Calculated properties

| Crystal | Space group | Case | Method | Remark | Result | experiment |
|---|---|---|---|---|---|---|
| Cu2SnS3 | Cc, monoclinic | +1% [001] uniaxial strain, lateral dimensions fixed | PBEsol | - | energy relative to the unstrained cell 0.741 meV/atom; uniaxial stress, positive in tension 1.208 GPa | - |
| Mg2Pb3 | R-3m, rhombohedral | - | PBEsol | - | density of states within about 0.2 eV of the Fermi level 0.504 states/eV per atom | - |
| 4H-GaSe | - | uniaxially strained by -1% along [11-20] | HSE06+D3(BJ) | - | calculated band gap 1.95 eV | GaSe (P63mc): band gap = 3.0 eV (film, 2 layers, 77 K, scanning tunnelling spectroscopy) |
| Cu3CeBi2 | P-3m1, trigonal | - | HSE06 | - | density of states within about 0.2 eV of the Fermi level 0.643 states/eV per atom; spin polarisation near the Fermi level 87.85 %; largest spin moment on one atom 1.138 μB | - |
| BaPb3O4 | I4mm, tetragonal | uniaxially strained by -0.75% along [100] | r2SCAN | - | lowest optical phonon at the zone centre (negative if imaginary) 58.84 cm⁻¹; mean electronic relative permittivity 5.319; long-wavelength refractive index (mean over directions) 2.306 | - |
| Ag2MgGeTe4 | I-4, tetragonal | - | r2SCAN | without LO-TO splitting | highest zone-center phonon frequency 249 cm⁻¹ | - |
| Mg2CdZnO4 | I-42m, tetragonal | - | MACE-MPA-0+D3(BJ) (machine-learned potential) | without LO-TO splitting | highest zone-center phonon frequency 503 cm⁻¹ | - |
| HfZrMoCo | P4mm, tetragonal | - | r2SCAN | - | density of states within about 0.2 eV of the Fermi level 0.846 states/eV per atom; mean Fermi velocity 3.854 10⁵ m/s; spin polarisation near the Fermi level -4.36 %; largest spin moment on one atom 1.264 μB | - |